Computed values

We ran r2SCAN on ZrScTi$_2$Ni$_8$Al$_4$ [#139] and found that its atomic volume is 13.2 A^3/atom. We ran HSE06 on a neutral Zn vacancy in CaPt2ZnSi [P4/nmm] (30-atom cell) and found that its electronic density of states near the Fermi level (within about 0.4 eV) is 0.371 states/eV per atom. We ran r2SCAN on a neutral Fe-on-Cr antisite in Ta2CrFe3 [R-3m] (24-atom cell) and found that its electronic density of states near the Fermi level (within about 0.4 eV) is 0.809 states/eV per atom, its spin polarization ratio near the Fermi energy is 23.06 %, its total spin moment per cell is 29.7 μB and its highest spin magnetic moment among all atomic sites is 2.466 μB. When Y$_3$Pt$_2$Ni [#123] is calculated with HSE06, the electronic density of states near the Fermi level (within about 0.2 eV) is 0.466 states/eV per atom. We ran HSE06 on the neutral H interstitial ($\mathrm{H_{i}}$) in ordered Ga$_{0.25}$Al$_{0.75}$N [#121] (40-atom supercell) and found that its calculated width of the largest electronic gap close to E$_F$ is 4.441 eV and its calculated energy gap between occupied and unoccupied states is 0.000 eV. In experiments on Ga0.25Al0.75N (alloy, wurtzite, P63mc), the band gap is 5.25 eV (film, 300 K, deep-UV photoluminescence). When ordered MgIn$_{0.8}$Ga$_{0.2}$ [#123] is calculated with LDA, the electronic density of states near the Fermi level (within about 0.4 eV) is 0.374 states/eV per atom. When ordered Ba$_{0.5}$Sr$_{1.5}$CuAsO [#6] is calculated with HSE06, the mean separation ⟨d⟩ between barium and its 2 closest neighbors is 2.664 angstrom and the mean separation ⟨d⟩ between strontium and its 2 closest neighbors is 2.650 angstrom. When a Si dopant on a Sn site (SiSn) in stannite silver zinc tin sulfide (1 out of 4) is calculated with r²SCAN+rVV10, the calculated width of the largest electronic gap close to E$_F$ is 0.895 eV and the calculated energy gap between occupied and unoccupied states is 0.895 eV. When the (110) surface of MoMn2Ga [P4/mmm] (4.2 Å film) is calculated with WC (remark: doubtful), the electronic density of states near the Fermi level (within about 0.2 eV) is 0.935 states/eV per atom, the spin polarization ratio near the Fermi energy is 9.58 % and the highest spin magnetic moment among all atomic sites is 3.200 μB. We ran MACE-MPA-0 (machine-learned potential) on a C dopant on a P site (CP) in ordered AlP$_{0.25}$As$_{0.25}$Sb$_{0.5}$ [#38] (1 out of 4) and found that its energy of substitution is 2.02 eV. When a Mn dopant on a Ni site (MnNi) (site 2 of 3) in IrCo$_{10}$Ni$_3$ [#156] (x_Mn = 11.1%) is calculated with PBEsol, the unit-cell edge length a is 2.504 angstrom, the cell length c is 27.86 angstrom, the average distance from the dopant site to its 12 nearest neighbors is 2.514 angstrom and the atomic volume change ΔΩ/Ω$_0$ is -0.033 %. We ran LDA on a Hf dopant on a Cu site (HfCu) in chalcopyrite CuBSe$_2$ [#122] (1 out of 8) (remark: doubtful: it includes the strain energy of another functional's geometry) and found that its energy of substitution is 2.67 eV. When a Bi dopant on a S site (BiS) in cesium hydrogen sulfide [#87] (1 out of 8) is calculated with PBEsol (remark: doubtful: the moment doesn't fit the electron count, so bands are partly filled on this k-mesh), the calculated width of the largest electronic gap close to E$_F$ is 1.858 eV and the calculated energy gap between occupied and unoccupied states is 0.000 eV. When a neutral As vacancy (site 3 of 5) in In7GaAs5Sb3 [R3m] (48-atom cell, from the pure elements) is calculated with LDA (remark: doubtful: it includes the strain energy of another functional's geometry), the formation energy is 2.62 eV. When a Bi dopant on a Sb site (BiSb) (next to 1 Au, 2 Pd and 1 Sb) in Pd$_3$AuSb$_8$ [#148] (1 out of 16) is calculated with HSE06, the energy of substitution is 0.28 eV. We ran r²SCAN+SOC on the (100) LaTi$_2$Ga$_4$ surface [#139] (t$_{film}$ = 13.7 Å) (remark: doubtful: it includes the strain energy of another functional's geometry) and found that its E$_{surf}$ is 1.43 J/m2. We ran PBEsol on NbIr7 [Fm-3m] and found that its electronic density of states near the Fermi level (within about 0.4 eV) is 0.747 states/eV per atom. When a neutral Se vacancy (site 4 of 7) in CdZn6Se7 [R3m] (42-atom cell, from the pure elements) is calculated with optPBE-vdW (remark: doubtful: it includes the strain energy of another functional's geometry), the formation energy is 2.93 eV. When a Fe dopant on a Ni site (FeNi) (5-fold site) in Sr$_2$MnNi$_3$Ge$_4$ [#21] (1 out of 9) is calculated with r2SCAN, the unit-cell edge length a is 5.977 angstrom, the cell parameter along the b axis is 5.978 angstrom, the cell length c is 10.11 angstrom, the average distance from the dopant site to its 5 nearest neighbors is 2.501 angstrom and the atomic volume change ΔΩ/Ω$_0$ is 0.882 %. We ran PBEsol on a Ta dopant on a Ti site (TaTi) in TiCu$_2$ [#227] (1 out of 8) (remark: doubtful) and found that its total spin moment per cell is 13.15 μB. When a (11-20) film of SrGeF (roughly 8 angstroms thick, using the ordered phase's crystallographic axes, outermost germanium atoms replaced by tin) is calculated with r2SCAN, the ionization potential is 3.64 eV. We ran WC on ZrPt$_5$Zn$_4$ [#123] and found that its electronic density of states near the Fermi level (within about 0.4 eV) is 0.360 states/eV per atom. We ran r2SCAN on a neutral native Na interstitial ($\mathrm{Na_{i}}$) in Na$_2$AgSbBr$_6$ [#146] (30-atom supercell) and found that its calculated width of the largest electronic gap close to E$_F$ is 2.229 eV and its calculated energy gap between occupied and unoccupied states is 0.000 eV. When neutral antisite P on the Ir sublattice (PIr) (4-fold site) in LaIr$_2$GeP [#129] (30-atom supercell, referenced to the pure elements) is calculated with PET-OMat-S (machine-learned potential), the formation energy is 1.15 eV. When ordered Mg$_{0.4}$Cd$_{0.6}$Se$_{0.4}$Te$_{0.6}$ [#8] is calculated with r²SCAN+SOC (remark: doubtful: it includes the strain energy of another functional's geometry), the formation energy per atom is -0.87 eV/atom. When a Re dopant on a Zn site (ReZn) in ilmenite-type zinc metatitanate [#148] (1 out of 8) is calculated with PBEsol, the total spin moment per cell is 1 μB and the highest spin magnetic moment among all atomic sites is 0.706 μB. When a neutral vacancy on the Rh sublattice ($\mathrm{v_{Rh}}$) (site 3 of 3) in V$_3$Rh$_5$ [#38] (32-atom supercell) is calculated with r2SCAN, the average outward breathing displacement of the defect's nearest neighbours is -0.046 angstrom and the maximum host-atom displacement is 0.161 angstrom. When a neutral O vacancy (next to 1 Cd, 1 Ga and 2 In) in CdInGaO4 [Cm] (28-atom cell, from the pure elements) is calculated with SevenNet-0 (machine-learned potential), the formation energy is 2.97 eV. We ran HSE06 on the (100) Y$_3$Ni$_2$Si$_2$ surface [#71] (t$_{film}$ = 6.0 Å) (remark: doubtful: it includes the strain energy of another functional's geometry) and found that its E$_{surf}$ is 1.54 J/m2. When a (110) film of TiNb (about 14 Å thick) is calculated with LDA, the calculated VBM–CBM gap is 0.00 eV. We ran r2SCAN on a neutral vacancy on the Mg sublattice (VMg) (site 1 of 3) in Mg$_6$CuGaO$_8$ [#123] (32-atom supercell) and found that its electronic density of states near the Fermi level (within about 0.4 eV) is 0.102 states/eV per atom. We ran PET-OMat-S (machine-learned potential) on a neutral Ag vacancy (next to 4 Ag and 8 Pt) in Pt5Ag3 [Cmmm] (32-atom cell, Pt-rich) and found that its formation energy is 1.00 eV.